First-principles data

At the HSEsol level, Mg1 Mn1 P1 (space group P4/nmm, no. 129) shows a calculated electronic band gap of 0.0 eV. At the r2SCAN level, Pd9 Te1 Y2 (space group P4/mmm, no. 123) shows a unit-cell parameter a of 4.082 angstrom and a c of 12.23 angstrom. At the PBEsol level, a neutral Al vacancy (site 1 of 2) in Al2B4N5As (space group Cm) (24-atom cell, from the pure elements) shows an energy of formation of 3.7 eV. At the HSE12s level, the (100) surface plane of La3 Sb2 Sn1 (space group Immm, no. 71) (thickness t = 9.0 Å) (remark: doubtful: it includes the strain energy of another functional's geometry) shows a surface formation energy of 0.9 J m⁻². According to HSE06, Pt2 S2 Se5 Te1 Zr2 (space group Pm, no. 6) has a calculated electronic band gap of 0.0 eV. At the PET-OMat-S (machine-learned potential) level, Sb substituting for As (next to 4 Y and 2 Zr) in As4 Y3 Zr1 (space group Cmmm, no. 65) (substitution level 1/16) shows a substitution energy of 1.1 eV. At the r2SCAN level, Co4P4Te3Se (space group Pc) shows a CBM effective mass of 1.29 m_e. At the SevenNet-0 (machine-learned potential) level, As1 Er1 P1 Pd1 (space group P4/nmm, no. 129) shows a heat of formation of -1.0 eV/atom. According to r2SCAN, the (001) surface plane of H1 N1 Sr1 (space group Pnma, no. 62) (thickness t = 11.1 Å) has a slab thickness between the outermost nuclei of 10.41 angstrom and a closest atom–atom distance of 1.028 angstrom. According to r²SCAN+rVV10, Heusler-type trimanganese silicide (remark: doubtful: the cell isn't fully relaxed) has a N(E) within ~0.4 eV of EF of 0.514 states/eV per atom, a spin polarization P close to the Fermi level of 98.55 % and a maximum spin magnetic moment on a single atom of 2.968 Bohr magnetons. As measured, Mn3Si (Fm-3m) has an ordered moment of 0.19 μB (D0_3, for Mn, 4.2 K, B/D sites). According to PBEsol, a neutral O vacancy in LaZnSbO (space group R-3m) (32-atom cell, from the pure elements) has an energy of formation of 6.0 eV. According to r²SCAN+rVV10, the (010) surface plane of Hf2 N4 Nb1 V1 (space group Cm, no. 8) (thickness t = 4.7 Å) has a N(E) within ~0.2 eV of EF of 0.505 states/eV per atom. At the PBEsol level, the (100) surface plane of Co1 Ni4 (space group I4/m, no. 87) (thickness t = 8.2 Å) shows a N(E) within ~0.2 eV of EF of 1.435 states/eV per atom, a spin polarization P close to the Fermi level of -75.39 % and a maximum spin magnetic moment on a single atom of 1.893 Bohr magnetons. At the r²SCAN+SOC level, Rh1 Sc6 Te2 (space group P31m, no. 157) shows a N(E) within ~0.4 eV of EF of 0.967 states/eV per atom. According to r2SCAN, Bi2 F8 Fe1 (space group C2/m, no. 12) has a maximum spin magnetic moment on a single atom of 3.530 Bohr magnetons. According to HSE06+D3(BJ), S7 Se1 V2 W2 (space group Cm, no. 8) has a N(E) within ~0.4 eV of EF of 0.075 states/eV per atom, a spin polarization P close to the Fermi level of 11.93 % and a maximum spin magnetic moment on a single atom of 1.097 Bohr magnetons. At the WC level, a neutral Pt self-interstitial in platinum(II) sulfide (space group P42/mmc, no. 131) ((001) biaxial strain ε = +1.5%, 32-atom cell, Pt-rich limit) (remark: doubtful: it includes the strain energy of another functional's geometry) shows an energy of formation of 3.2 eV. At the HSE03 level, the (100) surface of RuRh2Pt (space group I-4m2) (7.6 Å film) shows a calculated electronic band gap of 0.0 eV. At the HSE06 level, the (100) surface plane of Al2 Sn2 Sr3 (space group Immm, no. 71) (thickness t = 6.7 Å) shows a N(E) within ~0.2 eV of EF of 0.638 states/eV per atom. According to r2SCAN, Nb1 O6 Pb2 Ti1 (space group P4/mmm, no. 123) has a N(E) within ~0.4 eV of EF of 0.261 states/eV per atom. At the PBEsol level, the (001) surface plane of Ca1 Sr8 (space group I4/mmm, no. 139) (thickness t = 11.8 Å) shows a N(E) within ~0.2 eV of EF of 1.276 states/eV per atom. According to PET-OMAD-S (machine-learned potential), RuO2 (space group P42/mnm) has a volume per atom of 10 Å^3/atom. In experiments on it, the volume is 10.46 Å³/atom (diffraction). According to HSE06, Ca substituting for K in K2H6SnO6 (space group R-3) (1 in 8) has a calculated maximum bandgap in the neighbourhood of the Fermi energy of 5.198 eV and a calculated gap between the highest occupied and lowest unoccupied levels of 0.000 eV. At the LDA level, Au2 Pt1 Y1 (space group I-4m2, no. 119) shows a N(E) within ~0.4 eV of EF of 0.339 states/eV per atom. According to TPSS, Cd substituting for Sb in Pt5SnSb (space group P4/mmm) (1 in 4) has a N(E) within ~0.4 eV of EF of 0.291 states/eV per atom. According to r2SCAN, a neutral N vacancy (site 3 of 3) in Ga2Al2N3P (space group R3m) (32-atom cell, from the pure elements) has an energy of formation of 4.2 eV. According to MACE-MPA-0+D3(BJ) (machine-learned potential), Hg2 O4 Te1 (space group P2/c, no. 13) has a K0 of 27 GPa. According to r²SCAN+D4, a neutral Al monovacancy (site 2 of 5) in Al5 As7 In3 P1 (space group Pm, no. 6) (32 atoms per supercell, pure elements as reference) has an energy of formation of 4.3 eV. At the r2SCAN level, a neutral Ti vacancy (site 2 of 2) in Ti2Mn2Ir2ZnAl (space group P-4m2) (32-atom cell) shows a N(E) within ~0.4 eV of EF of 0.554 states/eV per atom, a spin polarization P close to the Fermi level of 8.00 %, a cell spin magnetic moment of 31.66 Bohr magnetons and a maximum spin magnetic moment on a single atom of 4.011 Bohr magnetons. According to PET-MAD-S 1.6 (machine-learned potential), Cs1 Rb1 S2 (space group Imm2, no. 44) has a heat of formation of -1.1 eV/atom. According to PBEsol, the (100) surface plane of Ag1 Au1 Zr2 (space group I4/mmm, no. 139) (thickness t = 10.6 Å) has a work function of 3.9 eV. According to HISS, the (100) surface plane of Cl4 Cs2 F2 Mn1 (space group I4/mmm, no. 139) (thickness t = 13.8 Å) has an ionization potential of 8.1 eV.